DFT results

Crystal & Symmetry & Case & Method & Remark & Mean atomic volume [Å^3/atom] & experimental value \\
\hline
C$_4$H$_6$N$_2$S$_2$Sn & Pmmn & under an applied pressure of 1 GPa & HSE06+D3 & - & 13.1 & C4H6N2S2Sn (Pmmn) at ambient pressure: volume 13.92 Å³/atom (174 K, diffraction) \\
Ag$_3$Au$_5$Al$_6$ & Amm2 & - & SevenNet-l3i5 (machine-learned potential) & - & 17.2 & - \\
Sr3Al2Ge2 & Immm & -1.5% biaxial strain in the (100) plane & DFT-PBEsol & - & 26.9 & - \\
In$_5$AlP$_4$As$_2$ & P3m1 & - & r2SCAN+SOC & - & 25.7 & - \\
V3B2 & P4/mbm & -0.8% biaxial strain in the (001) plane & DFT-PBEsol & - & 9.6 & unstrained V3B2 (P4/mbm): volume 10.02 Å³/atom (diffraction) \\
PtTlSe & C2/m & - & PET-OMat-S (machine-learned potential) & - & 27.3 & - \\
Sr$_2$AgAuO$_4$ & C2/m & - & DFT (LDA) & - & 14.7 & - \\
Ag2Te2S & C2/m & -1.5% uniaxial strain along [010] & DFT-PBEsol & - & 26.0 & - \\
CuAlSe2 & R3m & - & DFT-PBEsol & - & 21.5 & CuAlSe2 (I-42d): volume 21.54 Å³/atom (diffraction) \\
SnHgSe$_2$ & I-42d & - & DFT (LDA) & - & 32.4 & - \\
Pt2P & P4/mmm & - & DFT-PBEsol & - & 15.7 & - \\
Cs$_2$YInI$_6$ & P4/mmm & - & DFT-r2SCAN & - & 50.3 & - \\
Ir$_7$Ni$_5$ & Pmm2 & - & SevenNet-l3i5 (machine-learned potential) & - & 13.4 & - \\
Zr$_2$TiVS$_8$ & P-3m1 & under an applied pressure of 2 GPa & BEEF-vdW & - & 20.4 & - \\
Cu$_3$PSSe$_3$ & Cm & - & PET-OMAD-S (machine-learned potential) & - & 19.1 & - \\
NiTa$_2$H$_{12}$ & P-1 & - & r2SCAN+rVV10 & - & 6.1 & - \\
Sc$_2$InSe & R-3m & -3% uniaxial strain parallel to [11-20] & PET-OMat-S (machine-learned potential) & - & 22.5 & - \\
Sr2HfPtO6 & Fm-3m & at 10 GPa & DFT-PBEsol & - & 12.3 & - \\
TlHF$_2$ & R-3m & - & DFT-PBEsol & - & 19.2 & - \\
Al$_5$As$_4$Sb & Imm2 & (001) biaxial strain, ε = +1.2% & DFT (LDA) & - & 23.9 & - \\
Sr4SSe3 & Cmmm & - & PET-OMAD-S (machine-learned potential) & - & 28.9 & - \\
Al3Sc2In2N7 & I4/mmm & - & PET-OMat-S (machine-learned potential) & - & 10.8 & - \\
TlGeTe$_3$ & P2$_1$/m & under an applied pressure of 1.5 GPa & DFT-PBEsol & doubtful: the cells may differ in a second way, such as a distortion that only some of them made, so their differences needn't come from the stated change & 28.2 & - \\
Ru$_3$In$_2$B$_2$ & Cmmm & - & DFT-HSE06 & - & 13.0 & - \\